Simulation summary

| Crystal | Symmetry | Theory | Result | expt. |
|---|---|---|---|---|
| C15H14Cl2 | P-1 | r²SCAN+rVV10 | ΔE_f 0.05 eV atom⁻¹ | - |
| monoclinic Hf2ZrPd4P4 | Pm | DFT (r2SCAN) | Fermi-level density of states 0.097 per eV per atom | - |
| monoclinic Ca3Pt4Si2 | C2/m | DFT (r2SCAN) | Ca 3d partial density of states at the Fermi level per eV per Ca atom 0.29; Pt 5d partial density of states at the Fermi level per eV per Pt atom 0.27; Si 3p partial density of states at the Fermi level per eV per Si atom 0.70 | - |
| monoclinic Rb3La2BiSe6 | C2/m | r²SCAN+rVV10 | effective hole mass parallel to b 1.6 m_e; hole effective mass m_h* at 3° from [100] 1.6 m_e; effective hole mass along a direction tilted 3° from the normal to the a–b plane 15 m_e | - |
| rhombohedral Ba2SrMg2In2 | R-3m | DFT (r2SCAN) | Re(ε) at 633 nm -5.8; imaginary part of the dielectric function at 633 nm 18 | - |
| orthorhombic LiLa2HO3 | Immm | r²SCAN shifted to the HSE06 gap | a-axis refractive index at 589 nm 2.19; b-axis refractive index at 589 nm 2.14; refractive index for 589 nm light polarised parallel to the c-axis 2.26 | - |
| tetragonal U2SbO2 | I4/mmm | DFT (r2SCAN) | mean Bader effective charge Q_B of U 2.02 e; mean Bader effective charge Q_B of Sb -1.39 e; mean Bader effective charge Q_B of O -1.33 e | - |
| SrGeTe3 | P21/c | r²SCAN+rVV10 | ΔE_f -0.76 eV atom⁻¹ | - |
| monoclinic RbK2PuBr6 | P2_1/c | r²SCAN+rVV10 | Pu spin moment magnitude (with SOC) 4.63 μB; total spin magnetization with SOC 4.86 μB per formula unit | - |
| monoclinic Fe2Pt8Ga | C2/m | DFT (r2SCAN) | Ga 4p PDOS per atom integrated over occupied states 2.3; occupied Ga 4p band center relative to the Fermi level -4.75 eV | - |
| monoclinic C12H16Cl2CuN4O4 | P2_1/c | r²SCAN+rVV10 | opposite-spin valence band edge below the VBM 0.31 eV; spin splitting between the conduction band edges 0.48 eV | - |
| tetragonal ZrW4Mo5 | P4/mmm | DFT (r2SCAN) | energy width ΔE of the hyperbolic window 0.00 eV; avg. Im ε_inter for λ from 800 to 2500 nm 52 | - |
| rhombohedral KYTeS | R3m | hybrid DFT (HSE06) | computed smallest valence-to-conduction band separation at the same k-point 2.94 eV; computed energy gap including spin-orbit interaction 1.73 eV; computed lowest direct energy gap with spin–orbit effects 2.86 eV | - |
| rhombohedral YInTe2 | R3m | r²SCAN+rVV10 | 11 component of the elastic stiffness tensor in Voigt notation 53.7 GPa; 12 component of the elastic stiffness tensor in Voigt notation 19.7 GPa; 13 component of the elastic stiffness tensor in Voigt notation 22.1 GPa; 33 component of the elastic stiffness tensor in Voigt notation 66.1 GPa; 44 component of the elastic stiffness tensor in Voigt notation 20.1 GPa; 14 component of the elastic stiffness tensor in Voigt notation -2.7 GPa | - |
| tetragonal CuPtO4 | I4_1md | DFT (r2SCAN) | calculated density 8.71 g/cm3 | - |
| tetragonal NpFe2Si2 | I4/mmm | DFT (r2SCAN) | maximum ρλ over the transport axes 29.1 ×10⁻¹⁶ Ω m² | - |
| ScAuGa2 | Cmcm | DFT (r2SCAN) | electric field gradient (EFG) V_zz at scandium nuclei 0.77 ×10²¹ V/m²; asymmetry parameter of the electric field gradient at Sc 0.25; size of the Sc NMR quadrupolar coupling C_Q 4.12 MHz; highest Sc NQR frequency 0.877 MHz; electric field gradient (EFG) V_zz at gallium nuclei 2.12 ×10²¹ V/m²; asymmetry parameter of the electric field gradient at Ga 0.40 | - |
| orthorhombic K2Li14Zr3O14 | Immm | DFT (r2SCAN) | 11 component of the elastic stiffness tensor in Voigt notation 202 GPa; 12 component of the elastic stiffness tensor in Voigt notation 55.5 GPa; 13 component of the elastic stiffness tensor in Voigt notation 61.4 GPa; 22 component of the elastic stiffness tensor in Voigt notation 144 GPa; 23 component of the elastic stiffness tensor in Voigt notation 39.3 GPa; 33 component of the elastic stiffness tensor in Voigt notation 161 GPa | - |
| rhombohedral Sb4Se3 | R-3m | r²SCAN+rVV10 | G 20.9 GPa; Young's modulus E 52.5 GPa; Poisson's ratio (μ) 0.25; calculated density 6.04 g/cm3; inverse volume compressibility 30.5 GPa; universal elastic anisotropy (A_U) 2.2 | - |
| tetragonal SrAl3Ge | I4mm | DFT (r2SCAN) | G 20.4 GPa; Young's modulus E 54.6 GPa; Poisson's ratio (μ) 0.34; calculated density 3.69 g/cm3; inverse volume compressibility 55.8 GPa; universal elastic anisotropy (A_U) 1.8 | - |
| hexagonal Y6RuSn2 | P-62m | DFT (r2SCAN) | site-resolved magnetic moment (Ru) -0.17 μB; site-resolved magnetic moment (Sn) -0.05 μB | - |
| triclinic Ag2VO2(AsO4) | P-1 | DFT (r2SCAN) | electric field gradient (EFG) V_zz at vanadium nuclei -4.36 ×10²¹ V/m²; asymmetry parameter of the electric field gradient at V 0.26; size of the V NMR quadrupolar coupling C_Q 5.49 MHz; highest V NQR frequency 1.17 MHz; electric field gradient (EFG) V_zz at arsenic nuclei -2.02 ×10²¹ V/m²; asymmetry parameter of the electric field gradient at As 0.80 | - |
| orthorhombic Ba2Au3Sn | Imm2 | DFT (r2SCAN) | mean Bader effective charge Q_B of Ba 1.35 e; mean Bader effective charge Q_B of Au -0.84 e; mean Bader effective charge Q_B of Sn -0.20 e | - |
| tetragonal manganese thiogallate | I-42m | DFT (r2SCAN) | computed smallest valence-to-conduction band separation at the same k-point 1.78 eV | MnGa2S4 (I-4): band gap = 3.75 eV (single crystal, along c, spectroscopic ellipsometry) |